First-principles data

Ta2O5 (Cmmm), Mg substituting for Ta, 1 in 8 by HSE (remark: doubtful) => calculated maximum bandgap in the neighbourhood of the Fermi energy 1.619 eV; vs expt.: undoped Ta2O5 (Amm2): band gap = 4.0 eV (powder, diffuse reflectance)
LaIn2BiSe4 (P2/m), As substituting for Se (next to 2 Bi, 3 In and 1 La), 1 in 16 by HSE => calculated maximum bandgap in the neighbourhood of the Fermi energy 0.315 eV, calculated energy gap between occupied and unoccupied states 0.000 eV
V2AgScO7 (#5), substitutional W impurity at the vanadium site (W_V), substitution level 1/6 by MS0 (remark: doubtful) => calculated maximum bandgap in the neighbourhood of the Fermi energy 1.438 eV
Mg2PbSnSe4 (Pmm2), neutral Se vacancy (site 3 of 4), 32-atom cell by HSE => calculated maximum bandgap in the neighbourhood of the Fermi energy 0.457 eV, calculated energy gap between occupied and unoccupied states 0.457 eV